DFT results

We ran PET-OMat-S (machine-learned potential) on rock-salt SrO (Fm-3m) and found that its V/N is 18 Å3/atom. Experiment gives it a volume of 14.99 Å³/atom (diffraction).

We ran GGA-PBE on C15 Laves phase TaV2 (at 2 gigapascals) and found that its V/N is 15 Å3/atom. In experiments on TaV2 (Fd-3m) at ambient pressure, the volume is 15.29 Å³/atom (diffraction).

When MgAu (P4/nmm) is calculated with DFT-LDA, the V/N is 17 Å3/atom. When MgAu (Pm-3m) is measured, the volume is 17.48 Å³/atom (diffraction).

When cubic BN (boron nitride) (#216) (biaxial ε∥ = -3%, (110) plane) is calculated with WC, the V/N is 6 Å3/atom. Experiment gives unstrained BN (F-43m) a volume of 5.91 Å³/atom (diffraction).

When tetragonal ordered In0.5Al0.5P (#115) (biaxial ε∥ = +0.8%, (100) plane) is calculated with PET-OMat-S (machine-learned potential), the V/N is 24 Å3/atom.

When HfPdSi (Pnma) is calculated with GGA-PBEsol, the V/N is 16 Å3/atom. Experimentally, HfPdSi (Pnma) has a volume of 16.05 Å³/atom (diffraction).

We ran SevenNet-0 (machine-learned potential) on rhombohedral ZrNbSi2 (#166) (remark: doubtful: it relaxed to a cell whose proportions differ from the given one's by over 8%) and found that its V/N is 18 Å3/atom.

When MoAs (I41md) is calculated with GGA-PBEsol, the V/N is 16 Å3/atom.

We ran GFN1-xTB (tight binding) on Sn2GeSi (P-4m2) and found that its V/N is 28 Å3/atom.

When antifluorite sodium selenide is calculated with GGA-PBEsol, the V/N is 26 Å3/atom. In the lab, it shows a volume of 26.31 Å³/atom (diffraction).

When cubic Pt (platinum) (#225) is calculated with GGA-PBE, the V/N is 16 Å3/atom. When Pt (Fm-3m) is measured, the volume is 15.09 Å³/atom (diffraction).

When tetragonal ordered GaSb0.5P0.5 (#115) is calculated with GGA-PBE, the V/N is 25 Å3/atom.

When hexagonal MoZn3 (#194) is calculated with CHGNet 0.3.0 (machine-learned potential), the V/N is 15 Å3/atom.

We ran GGA-PBE on zircon-type lutetium phosphate (#141) and found that its V/N is 12 Å3/atom. Experimentally, it has a volume of 11.45 Å³/atom (diffraction).

We ran DFT-LDA on C15 Laves phase BaPd2 and found that its V/N is 20 Å3/atom.

We ran GGA-PBEsol on 3R-copper indium oxide and found that its V/N is 14 Å3/atom. In the lab, CuInO2 (R-3m) shows a volume of 13.60 Å³/atom (diffraction).

When wurtzite zinc oxide (at 8 gigapascals) is calculated with DFT-LDA, the V/N is 11 Å3/atom. Experiment gives ZnO (P63mc) at ambient pressure a volume of 11.90 Å³/atom (293 K, diffraction).

We ran GGA-PBEsol on SiGe (P-3m1) (+3.6% uniaxial strain along [0001]) and found that its V/N is 22 Å3/atom.

We ran r2SCAN meta-GGA on NbW (Pm-3m) (1 + 1 superlattice) and found that its V/N is 17 Å3/atom.

When orthorhombic ordered Ge0.25Si0.75 (#42) is calculated with PET-OMat-S (machine-learned potential), the V/N is 22 Å3/atom.

We ran PET-OMAD-S (machine-learned potential) on face-centered cubic gold (at 6 gigapascals) and found that its V/N is 16 Å3/atom. Measurements on Au (Fm-3m) at ambient pressure find a volume of 16.96 Å³/atom (diffraction).

When Heusler MgNi2In (Fm-3m) is calculated with DFT-LDA, the V/N is 14 Å3/atom.

We ran PET-OMAD-S (machine-learned potential) on Ir3Cu (P-6m2) and found that its V/N is 14 Å3/atom.

We ran GGA-PBEsol on tetragonal AgTi (#141) and found that its V/N is 17 Å3/atom. In the lab, AgTi (P4/mmm) shows a volume of 17.17 Å³/atom (diffraction).

We ran PET-MAD-S 1.6 (machine-learned potential) on rhombohedral ordered Ga0.5Al0.5N (#166) (uniaxial strain ε = +1.6% along [0001]) and found that its V/N is 9 Å3/atom.

When fergusonite YNbO4 (C2/c) is calculated with PET-OMAD-S (machine-learned potential), the V/N is 12 Å3/atom. In experiments on YNbO4 (C2/c), the volume is 12.36 Å³/atom (diffraction).

We ran DFT-LDA on cubic TaMo3 (#225) and found that its V/N is 15 Å3/atom.

We ran DFT-LDA on tetragonal HfNbN (#129) and found that its V/N is 14 Å3/atom.

When tetragonal Na2HgO2 (#139) (biaxial ε∥ = -4.5%, (001) plane) is calculated with PBE+D3, the V/N is 15 Å3/atom. Experimentally, unstrained Na2HgO2 (I4/mmm) has a volume of 15.49 Å³/atom (diffraction).

We ran optB88-vdW on L12 LuAl3 (#221) and found that its V/N is 18 Å3/atom.

We ran DFT-LDA on CdCl2-type cadmium bromide (#166) and found that its V/N is 27 Å3/atom.

We ran DFT-LDA on antiperovskite Sc3InC and found that its V/N is 18 Å3/atom.